Calculated properties

With PET-MAD-S 1.6+D3(BJ) (machine-learned potential), we obtain for β-trimagnesium diarsenide ((10$\bar{1}$0) in-plane biaxial strain of -2%) a volume of 20.2 Å³ per atom. As measured, unstrained Mg3As2 (Pn-3m) has a volume of 22.70 Å³/atom (diffraction).
With GGA-PBE, we obtain for AlCuIn in Amm2 (uniaxial strain ∥ [100]: +1%) a volume of 17.7 Å³ per atom.
Calculations on lead(II) zirconate in Amm2 (at a pressure of 6 GPa) with LDA yield a volume of 13.6 Å³ per atom. In the lab, PbZrO3 (Amm2) at ambient pressure shows a volume of 14.36 Å³/atom (diffraction).
Calculations on quartz-type BAsO4 in P3121 with GGA-PBE yield a volume of 10.9 Å³ per atom. As measured, it has a volume of 10.25 Å³/atom (diffraction).
Calculations on AlGa$_2$N$_3$ in Cc ((001) in-plane biaxial strain of -2%) with GGA-PBE yield a volume of 11.0 Å³ per atom.
Calculations on C$_3$Ti$_2$V in Immm with GGA-PBEsol yield a volume of 9.5 Å³ per atom.
With GGA-PBEsol, we obtain for GePd$_2$Pt$_2$Si$_3$ in Pm ((001) in-plane biaxial strain of -2.4%) a volume of 14.7 Å³ per atom.
With PBE+U, we obtain for BaGa$_2$Mn$_2$O$_6$ in I$\bar{4}$2m a volume of 17.9 Å³ per atom.
Calculations on ordered PtSi$_{0.25}$Ge$_{0.75}$ in Pm ((100) in-plane biaxial strain of +2%) with PET-OMAD-S (machine-learned potential) yield a volume of 16.0 Å³ per atom.
Calculations on iron monoselenide in P4/nmm (uniaxial strain ∥ [110]: +1.5%) with optB88-vdW (remark: doubtful) yield a volume of 18.2 Å³ per atom. Measurements on unstrained FeSe (P4/nmm) find a volume of 19.66 Å³/atom (295 K, diffraction).
Calculations on L10 NiPt with SevenNet-l3i5 (machine-learned potential) yield a volume of 13.4 Å³ per atom.
With r²SCAN, we obtain for C15 YIr2 in Fd-3m a volume of 17.9 Å³ per atom. Measurements on YIr2 (Fd-3m) find a volume of 17.75 Å³/atom (diffraction).
With r²SCAN, we obtain for Cu$_4$ScY$_3$ in Im$\bar{3}$m ((001) in-plane biaxial strain of +3%) a volume of 20.5 Å³ per atom.
With SevenNet-0 (machine-learned potential), we obtain for plumbous chloride in P4$_2$/mnm a volume of 34.7 Å³ per atom. Measurements on PbCl2 (Pnma) find a volume of 25.91 Å³/atom (diffraction).
With GGA-PBEsol, we obtain for Ni2PAs in Amm2 (Amm2 order with 50% unlike pairs) a volume of 13.0 Å³ per atom.
Calculations on Co$_2$CrSi in Fm$\bar{3}$m with PET-OMat-S (machine-learned potential) yield a volume of 11.2 Å³ per atom.